Simulation summary

TiVC2 (#123) by GGA-PBEsol (remark: without LO-TO splitting) → maximum zone-center phonon frequency (no LO-TO splitting) 693 cm-1
zirconia (#137), uniaxially strained by +1% along [110] by GGA-PBEsol (remark: without LO-TO splitting) → maximum zone-center phonon frequency (no LO-TO splitting) 639 cm-1; vs measured: unstrained ZrO2 (tetragonal, P42/nmc): highest zone-centre phonon 648 cm⁻¹ (powder, Raman spectroscopy)
titanium dicarbide (#191), lattice fixed to that of TiB2 by GGA-PBEsol (remark: without LO-TO splitting) → maximum zone-center phonon frequency (no LO-TO splitting) 475 cm-1
NaN3 (R-3m), at 6 GPa by PET-OMat-S (machine-learned potential) (remark: without LO-TO splitting) → maximum zone-center phonon frequency (no LO-TO splitting) 2325 cm-1
NaAu2Sb (#225) by GGA-PBEsol (remark: without LO-TO splitting) → maximum zone-center phonon frequency (no LO-TO splitting) 212 cm-1
trigonal magnesium bismuthide by PET-OMAD-S (machine-learned potential) (remark: without LO-TO splitting) → maximum zone-center phonon frequency (no LO-TO splitting) 223 cm-1
ordered Cd0.5Zn0.5S (#160) by GGA-PBEsol (remark: without LO-TO splitting) → maximum zone-center phonon frequency (no LO-TO splitting) 326 cm-1
iridium oxide (#136) by PET-OMAD-S (machine-learned potential) (remark: without LO-TO splitting) → maximum zone-center phonon frequency (no LO-TO splitting) 774 cm-1; vs measured: highest zone-centre phonon 752 cm⁻¹ (rutile, A1g, highest of Raman-active modes only, Raman scattering)